{"formula": "tetragonal Sc2Cu4Ga3Al", "sg": "P-4m2", "case": "substitutional Fe on the Al site, 1 in 4", "xc": "r2SCAN", "substitution energy [eV]": 1.55}
{"formula": "Ti3Ru3Ir2PtSn3", "sg": "Imm2", "xc": "HSE06", "average DOS within approximately ±0.4 eV of the Fermi level [states/eV per atom]": 0.249, "mixing enthalpy with respect to I-4m2 TiRuIrSn and I-4m2 TiRuPtSn [meV per atom]": -0.760}
{"formula": "cubic Ba3AlO", "sg": "Pm-3m", "xc": "r2SCAN+rVV10", "volume [Å3/atom]": 32.2}
{"formula": "rhombohedral MgSc2O(11-20) surface", "sg": "R3m", "case": "9.6 Å film", "xc": "r2SCAN", "average nearest-neighbor distance [Å]": 2.375, "separation of the film's two opposite outermost atomic planes [Å]": 8.148, "minimum atomic pair distance r_min [Å]": 2.019}
{"formula": "tetragonal Si3Ge2Sn", "sg": "I-4m2", "xc": "r2SCAN", "computed max. energy gap near E_F [eV]": 0.382, "computed E_LUMO − E_HOMO [eV]": 0.382}
{"formula": "orthorhombic ordered Si0.25Ge0.75C", "sg": "Amm2", "xc": "r2SCAN", "hole conductivity effective mass (directional harmonic mean) [mₑ]": 0.842, "Voigt–Reuss–Hill shear modulus [GPa]": 137.1, "Young's modulus E in the Hill approximation [GPa]": 329.5, "mixing enthalpy with respect to P42/mnm SiC and P42/mnm GeC [meV per atom]": 9.737, "ν_VRH": 0.201, "calculated Vickers hardness (empirical relation) [GPa]": 20.70}
{"formula": "tetragonal Fe5Co3PdNi(1 1 0) surface", "sg": "P4mm", "case": "3.8 Å film", "xc": "HSE06", "computed bandgap energy [eV]": 0.00}
{"formula": "tetragonal ordered Ta0.5Nb2.5Ir", "sg": "P-4m2", "case": "neutral Ir antisite on the Ta site, 32-atom cell, from the pure elements", "xc": "SOGGA", "remark": "doubtful: it includes the strain energy of another functional's geometry", "formation enthalpy [eV]": 0.30}
{"formula": "monoclinic Ti16Cu2Ag9", "sg": "C2/m", "case": "close pair", "xc": "r2SCAN", "average DOS within approximately ±0.4 eV of the Fermi level [states/eV per atom]": 0.773, "energy of the pair relative to the two isolated defects [eV]": 0.009}
{"formula": "Sc6PTe3Se2", "sg": "C2/m", "case": "Y substituting for Sc (site 2 of 2), 1 in 18", "xc": "r2SCAN+SOC", "remark": "doubtful: it includes the strain energy of another functional's geometry", "substitution energy [eV]": -0.30}
{"formula": "rhombohedral PtPdSi4(11-20) surface", "sg": "R-3m", "case": "8.2 Å film", "xc": "LDA", "remark": "doubtful: it includes the strain energy of another functional's geometry", "E_surf [J/m2]": 1.20}
{"formula": "α-tungsten", "case": "substitutional Pb, 1 in 54", "xc": "HSE06", "remark": "doubtful", "average DOS within approximately ±0.4 eV of the Fermi level [states/eV per atom]": 0.353}
{"formula": "tetragonal MgCdHg2Te4", "sg": "P-42m", "case": "substitutional Au on the Cd site, 1 in 4", "xc": "MS2", "computed max. energy gap near E_F [eV]": 0.303, "computed E_LUMO − E_HOMO [eV]": 0.000}
{"formula": "trigonal In3PSb2(11-20) surface", "sg": "P-3m1", "case": "6.0 Å film", "xc": "r2SCAN", "remark": "doubtful: it includes the strain energy of another functional's geometry", "E_surf [J/m2]": 0.60}
{"formula": "ramsdellite TiO2", "sg": "Pnma", "lab value": "a = 9.459, b = 2.958, c = 4.902 Å (diffraction, on the paper's own axes)", "xc": "HSE06", "lattice parameter a [Å]": 9.428, "b-axis length [Å]": 2.954, "unit-cell parameter c [Å]": 4.893}
{"formula": "Sb4Se3Te3", "sg": "Immm", "lab value": "Sb2Se1.5Te1.5 (alloy): optical gap 0.09 eV (optical properties)", "xc": "HSE06", "computed bandgap energy [eV]": 0.00}
{"formula": "Au8AgZn6", "case": "(0001) film, about 11 Å thick (on the ordered crystal's own axes)", "xc": "PBEsol", "remark": "doubtful: the k-mesh, or the interpolation on it, may be too coarse", "electron work function [eV]": 4.74}
{"formula": "monoclinic Y2InAlN4", "sg": "Pm", "case": "neutral Al vacancy, 32-atom cell, from the pure elements", "xc": "HSE06", "formation enthalpy [eV]": 7.89}
{"formula": "rhombohedral ordered Ba0.5Ca0.5", "sg": "R-3m", "case": "neutral N interstitial, 32-atom cell", "xc": "HSE06", "average DOS within approximately ±0.4 eV of the Fermi level [states/eV per atom]": 1.115}
{"formula": "hexagonal Zr2Ga(10-10) surface", "sg": "P63/mmc", "case": "16.7 Å film", "xc": "HSE06", "average DOS within approximately ±0.2 eV of the Fermi level [states/eV per atom]": 0.941}
{"formula": "tetragonal Sc5Pd4Au(1 1 0) surface", "sg": "P4/mmm", "case": "9.2 Å film", "xc": "r2SCAN", "E_surf [J/m2]": 1.23}
{"formula": "Cs2PdSb2", "sg": "C2/c", "case": "Au substituting for Pd, 1 in 6", "xc": "HSEsol", "computed max. energy gap near E_F [eV]": 0.755, "net spin magnetization integrated over the cell [Bohr magnetons]": 1, "maximum atom-resolved spin moment [Bohr magnetons]": 0.092}
{"formula": "orthorhombic ordered Mg0.25Cd0.75Te", "sg": "Amm2", "case": "substitutional Cu on the Cd site (site 1 of 2), 1 in 12", "xc": "HSE06", "substitution energy [eV]": 1.70}
{"formula": "cubic Fe3Sn(1 1 1) surface", "sg": "Pm-3m", "case": "6.5 Å film", "xc": "LDA", "computed bandgap energy [eV]": 0.00}